Computed values

crystal & symmetry & system & measured & functional & remark & result \\
\hline
tetragonal cesium tantalum selenide (Cs$_{3}$TaSe$_{4}$) & I$\bar{4}$2m & - & - & AM05 & doubtful: it includes the strain energy of another functional's geometry & energy of formation -1.05 eV/atom \\
triclinic silver gold mercury oxide (Ag$_{3}$AuHg$_{2}$O$_{8}$) & P$\bar{1}$ & - & - & MACE-MPA-0 (machine-learned potential) & - & bulk modulus 81 GPa \\
InGaS3 & P61 & - & band gap = 2.73 eV (imaging spectroscopic ellipsometry) & HSE12s & - & calculated smallest direct gap 3.338 eV \\
tetragonal Hf-Ti-Nb-Ga compound HfTiNbGa & P4mm & - & - & r2SCAN & - & elastic constant C13 98.50 GPa; elastic constant C33 174.8 GPa; elastic constant C44 71.21 GPa; Poisson's ratio (Hill average) 0.339 \\
orthorhombic tungsten zirconium selenide (WZrSe$_{4}$) & Cmm2 & - & - & HSE06 & - & density of states within about 0.2 eV of the Fermi level 0.217 states/eV per atom \\
monoclinic lithium bismuth oxide (Li$_{5}$BiO$_{5}$) & C2/m & - & - & r2SCANh & - & calculated smallest direct gap 3.488 eV \\
Y3FeIn5 & P-62m & - & - & HISS & not the ground state & density of states within about 0.2 eV of the Fermi level 0.296 states/eV per atom; spin polarisation near the Fermi level 11.46 %; largest spin moment on one atom 3.215 μB \\
monoclinic Ga$_{5}$N$_{3}$As$_{2}$ & Cm & - & - & r2SCAN & - & density 5.891 g/cm³; mean distance to the nearest neighbour 2.061 Å; lattice constant a 11.54 Å; lattice constant b 3.517 Å; lattice constant c 8.672 Å; β of the conventional cell 120.0 ° \\
orthorhombic Sc-Mn-Ru compound Sc$_{4}$MnRu & Pmmn & - & - & PET-OMat-S (machine-learned potential) & - & volume 19.5 Å³/atom \\
tetragonal Ce-Ir-Sn compound CeIrSn$_{3}$ & I4mm & - & - & PBEsol+SOC & - & density of states within about 0.2 eV of the Fermi level 1.993 states/eV per atom; largest spin moment on one atom 0.772 μB; largest orbital moment on one atom, in size 0.965 μB \\
orthorhombic hafnium rhodium phosphide (HfRhP) & Pnma & +3% biaxial strain parallel to (001) & - & r2SCAN & - & longest distance from Rh to its first shell of neighbours 3.076 Å; strain normal to the (001) plane -2.086 % \\
rock-salt titanium carbide & - & - & - & r2SCAN & - & density of states within about 0.2 eV of the Fermi level 0.126 states/eV per atom \\